Computed values

DFT-PBEsol gives ZnCdMg₂O₄ in Pm, No. 6 (-1% (001) biaxial strain) (remark: without LO-TO splitting) a highest phonon wavenumber at q = 0 (without LO–TO splitting) of 595 cm⁻¹.

PET-MAD-S 1.6 (machine-learned potential) predicts that Zn₂HgS₂Se in Imm2, No. 44 (remark: without LO-TO splitting) has a highest phonon wavenumber at q = 0 (without LO–TO splitting) of 297 cm⁻¹.

PET-OMat-S+D3(BJ) (machine-learned potential) predicts that SnNa₂TeO₆ in R3̄, No. 148 (remark: without LO-TO splitting) has a highest phonon wavenumber at q = 0 (without LO–TO splitting) of 773 cm⁻¹.

DFT-PBEsol gives CdZnO2 in P-4m2 (remark: without LO-TO splitting) a highest phonon wavenumber at q = 0 (without LO–TO splitting) of 495 cm⁻¹.

PET-OMAD-S (machine-learned potential) predicts that a sheet of SnS2 (remark: without LO-TO splitting) has a highest phonon wavenumber at q = 0 (without LO–TO splitting) of 351 cm⁻¹.

RPBE gives ordered TiSi₀.₅Ge₀.₅ in C2/m, No. 12 (remark: without LO-TO splitting) a highest phonon wavenumber at q = 0 (without LO–TO splitting) of 360 cm⁻¹.

DFT-PBEsol gives ordered ZnSe₀.₅Te₀.₅ in R3m, No. 160 (remark: without LO-TO splitting) a highest phonon wavenumber at q = 0 (without LO–TO splitting) of 212 cm⁻¹.

SevenNet-l3i5 (machine-learned potential) predicts that Co₆MoAl in P6̄m2, No. 187 (remark: without LO-TO splitting) has a highest phonon wavenumber at q = 0 (without LO–TO splitting) of 361 cm⁻¹.

DFT (r2SCAN) predicts that YAl2 in Fd-3m (at 0.5 GPa) (remark: without LO-TO splitting) has a highest phonon wavenumber at q = 0 (without LO–TO splitting) of 396 cm⁻¹.

PET-OMat-S (machine-learned potential) predicts that Ni₂Co₃Si₁₀ in Immm, No. 71 (remark: without LO-TO splitting) has a highest phonon wavenumber at q = 0 (without LO–TO splitting) of 387 cm⁻¹.

In experiments on unstrained BaTiO3 (P4mm), the highest zone-centre phonon is 515 cm⁻¹ (single crystal, Raman). DFT-PBE gives barium metatitanate (BaTiO₃) in Pm3̄m, No. 221 (fixed SrTiO₃ cell) (remark: without LO-TO splitting) a highest phonon wavenumber at q = 0 (without LO–TO splitting) of 496 cm⁻¹.

DFT-PBE gives L10 iron platinum in P4/mmm, No. 123 (-0.5% (001) biaxial strain) (remark: without LO-TO splitting) a highest phonon wavenumber at q = 0 (without LO–TO splitting) of 232 cm⁻¹.

PET-MAD-S 1.6+D3(BJ) (machine-learned potential) gives BaSiN₂ in R3m, No. 160 (remark: without LO-TO splitting) a highest phonon wavenumber at q = 0 (without LO–TO splitting) of 1077 cm⁻¹.

PET-OMat-S (machine-learned potential) gives HfTiNb2N4 in P2/m (remark: without LO-TO splitting) a highest phonon wavenumber at q = 0 (without LO–TO splitting) of 562 cm⁻¹.

Experimentally, MgO (rocksalt, Fm-3m) has a highest zone-centre phonon of 396.5 cm⁻¹ (single crystal, 295 K, infrared reflectance). DFT-PBE gives B4 magnesium monoxide (remark: without LO-TO splitting) a highest phonon wavenumber at q = 0 (without LO–TO splitting) of 522 cm⁻¹.

PET-MAD-S 1.6 (machine-learned potential) predicts that Ag₂ScAu in Fm3̄m, No. 225 (remark: without LO-TO splitting) has a highest phonon wavenumber at q = 0 (without LO–TO splitting) of 192 cm⁻¹.

DFT-PBE gives HfZrS4 in P-4m2 (remark: without LO-TO splitting) a highest phonon wavenumber at q = 0 (without LO–TO splitting) of 372 cm⁻¹.

DFT-PBE predicts that ZnCd₂S₂Se in Imm2, No. 44 (remark: without LO-TO splitting) has a highest phonon wavenumber at q = 0 (without LO–TO splitting) of 282 cm⁻¹.

SevenNet-l3i5 (machine-learned potential) predicts that CrTa₃O₈ in Immm, No. 71 (remark: without LO-TO splitting) has a highest phonon wavenumber at q = 0 (without LO–TO splitting) of 697 cm⁻¹.

DFT-PBEsol predicts that MnAgKS₂ in I4̄m2, No. 119 (remark: not the ground state; without LO-TO splitting) has a highest phonon wavenumber at q = 0 (without LO–TO splitting) of 265 cm⁻¹.

DFT (r2SCAN) gives Ga₇BAs₈ in Pm, No. 6 (remark: without LO-TO splitting) a highest phonon wavenumber at q = 0 (without LO–TO splitting) of 554 cm⁻¹.

In experiments on CsF (Fm-3m), the highest zone-centre phonon is 127 cm⁻¹ (film, far-infrared transmission). DFT-PBEsol gives rock-salt caesium fluoride (remark: without LO-TO splitting) a highest phonon wavenumber at q = 0 (without LO–TO splitting) of 115 cm⁻¹.

When BaF2 (Fm-3m) is measured, the highest zone-centre phonon is 240.9 cm⁻¹ (fluorite, single crystal, 300 K, Raman spectroscopy). revPBE gives cubic barium difluoride in Fm3̄m, No. 225 (remark: without LO-TO splitting) a highest phonon wavenumber at q = 0 (without LO–TO splitting) of 224 cm⁻¹.

PBE+D3(BJ) predicts that WMoS2Se2 in P-6m2 (-1.5% biaxial strain in the (0001) plane) (remark: without LO-TO splitting) has a highest phonon wavenumber at q = 0 (without LO–TO splitting) of 431 cm⁻¹.